DFT results

Ba2RuAlO6 (Fm-3m, cubic), +1.5% shear strain between [110] and [001] by HSE06 (remark: not the ground state) → calculated E_gap 1.88 eV
Cu2CdSiS2Se2 (Fmm2), at 1 GPa by GW (G0W0 from r²SCAN) → calculated E_gap 1.49 eV
LaBiFeAlO6 (R3) by HSE06 (remark: not the ground state) → calculated E_gap 3.09 eV
GeTe2 (P3121) by HSE06 → calculated E_gap 0.92 eV [expt.: GeTe2 (phase not stated): optical gap 0.82 eV (film, annealed at 100 °C, partly crystallised, Tauc plot)]
beta-TeO3, -4.5% biaxial strain in the (11-20) plane, other dimensions held by HSE06 → calculated E_gap 3.57 eV [expt.: unstrained TeO3 (VF3-type rhombohedral (phase I, beta-TeO3), R-3c): band gap 3.25 eV (powder)]
GaAl2Ge (R3m) by TM → calculated E_gap 0.00 eV
ZnIn3SbTe4 (P1), on the lattice of ZnIn3AsTe4 by HSEsol → calculated E_gap 1.45 eV
CaMgS2 (Cmcm) by DD-r²SCANH → calculated E_gap 4.83 eV